Simulation summary

At the DFT (r2SCAN) level, orthorhombic HfRu$_{2}$Ta$_{3}$O$_{12}$ (space group Cmm2) shows a modulus of elasticity in shear of 88 GPa and a Young modulus of 234 GPa.
According to DFT-PBEsol, β-Ta (space group P4$_{2}$/mnm) has a modulus of elasticity in shear of 62 GPa and a Young modulus of 170 GPa. Measurements on Ta (Im-3m) find a shear modulus of 70.7 GPa. Measurements on Ta (P42/mnm) find a Young's modulus of 188 GPa (film, nanoindentation).
At the DFT (r2SCAN) level, GdSn23O47F (space group Amm2) shows a modulus of elasticity in shear of 93 GPa and a Young modulus of 242 GPa.
According to r2SCAN+rVV10, monoclinic Mg$_{20}$Sb$_{13}$ (space group C2/m) has a modulus of elasticity in shear of 10 GPa and a Young modulus of 28 GPa.
According to DFT (r2SCAN), hexagonal Hf$_{3}$ZnC$_{2}$ (space group P6$_{3}$/mmc) has a modulus of elasticity in shear of 104 GPa and a Young modulus of 254 GPa.
At the DFT (r2SCAN) level, trigonal PmSmF$_{6}$ (space group P321) shows a modulus of elasticity in shear of 56 GPa and a Young modulus of 146 GPa.
At the DFT (r2SCAN) level, cubic MgGa$_{26}$N$_{27}$ (space group F-43m) shows a modulus of elasticity in shear of 99 GPa and a Young modulus of 253 GPa.
According to DFT (r2SCAN), tetragonal LiBO$_{2}$ has a modulus of elasticity in shear of 120 GPa and a Young modulus of 292 GPa.